We ran PBEsol on FeCdIn<sub>8</sub> [C222] (+3.6% shear strain between [010] and [100]) and found that its theoretical band gap is 0.00 eV.
We ran PBE on body-centered cubic Ta (at 10 GPa) and found that its lattice constant a is 3.264 Å, its density is 17.28 g/cm³, its mean distance to the nearest neighbour is 2.827 Å, its shortest distance from Ta to its first shell of neighbours is 2.827 Å, its longest distance from Ta to its first shell of neighbours is 2.827 Å and its change in volume is -4.578 %. In the lab, Ta (Im-3m) at ambient pressure shows a density of 16.6 g/cm³ (bulk). In the lab, Ta (cubic, Im-3m) at ambient pressure shows a = 3.303 Å.
When Si6C5Ge [Cm] (-1.2% biaxial strain in the (001) plane) is calculated with PBE, the lattice constant a is 14.06 Å, the lattice constant b is 3.134 Å, the lattice constant c is 6.572 Å, the density is 3.548 g/cm³, the mean distance to the nearest neighbour is 1.932 Å and the shortest distance from Ge to its first shell of neighbours is 2.238 Å.
When Ba3ZrTi2O9 [P4mm] (+2.25% biaxial strain in the (001) plane, other dimensions held) is calculated with PBEsol, the energy relative to the unstrained cell is 15.08 meV/atom and the mean in-plane stress, positive in tension is 8.038 GPa.
When CsCl-type SiRu [Pm-3m] is calculated with MS2 (remark: doubtful), the density of states within about 0.2 eV of the Fermi level is 0.113 states/eV per atom.
When ordered Cd<sub>0.375</sub>Zn<sub>0.625</sub>S<sub>0.625</sub>Se<sub>0.375</sub> [Cm] (+1.6% uniaxial strain along [010], other dimensions held) is calculated with PBE, the theoretical band gap is 1.10 eV.
When 2H-WSe<sub>2</sub> (-1% biaxial strain in the (0001) plane) is calculated with PBE+D3(BJ) (remark: without LO-TO splitting), the top optical phonon is 308 cm-1. When unstrained WSe2 (P63/mmc) is measured, the highest zone-centre phonon is 310 cm⁻¹ (resonant Raman scattering).
When ordered Ge<sub>1.5</sub>Si<sub>1.5</sub>N<sub>4</sub> [P-6] (+3% uniaxial strain along [1-100]) is calculated with PET-OMat-S (machine-learned potential), the volume is 11.8 Å³/atom.
When NiSi<sub>2</sub> [Fm-3m] is calculated with PBE, the volume is 13.6 Å³/atom. Measurements on it find a volume of 13.17 Å³/atom (diffraction).
When MoPt2-type VNi<sub>2</sub> (+1.5% biaxial strain in the (010) plane) is calculated with PBEsol, the lattice constant a is 2.535 Å, the lattice constant b is 3.448 Å, the lattice constant c is 7.618 Å, the density is 8.398 g/cm³, the mean distance to the nearest neighbour is 2.487 Å and the shortest distance from Ni to its first shell of neighbours is 2.485 Å. In the lab, VNi2 (Immm) shows a = 2.559, b = 3.549, c = 7.641 Å (diffraction, on the paper's own axes).
When ordered InTe<sub>0.5</sub>S<sub>0.5</sub> [Fmmm] is calculated with LDA, the lattice constant a is 6.845 Å, the lattice constant b is 11.14 Å, the lattice constant c is 11.15 Å, the density is 6.081 g/cm³, the mean distance to the nearest neighbour is 2.779 Å and the shortest distance from Te to its first shell of neighbours is 2.791 Å.
When LaTiO<sub>3</sub> [P3m1] is calculated with PBE (remark: doubtful: it includes the strain energy of another functional's geometry), the energy of formation is -2.82 eV/atom.
When a 2D sheet of CoVS<sub>2</sub>Br<sub>2</sub> is calculated with LDA, the net moment is 0.33 μB/atom.
We ran r2SCAN on L12 Ni3Pd [Pm-3m] (spins ferromagnetic) and found that its net moment is 0.65 μB/atom. Measurements on Ni0.75Pd0.25 (alloy, Fm-3m) find a saturation moment per atom of 0.59 μB.
We ran PET-OMat-S (machine-learned potential) on ordered In<sub>0.4</sub>Ga<sub>0.6</sub>P<sub>0.4</sub>As<sub>0.6</sub> [Imm2] and found that its volume is 24.8 Å³/atom.
When a 2D sheet of ordered Sn<sub>0.5</sub>Ge<sub>0.5</sub>Sb<sub>2</sub>Te<sub>4</sub> (+2% biaxial strain in its plane) is calculated with HSE06, the theoretical smallest direct gap is 0.956 eV.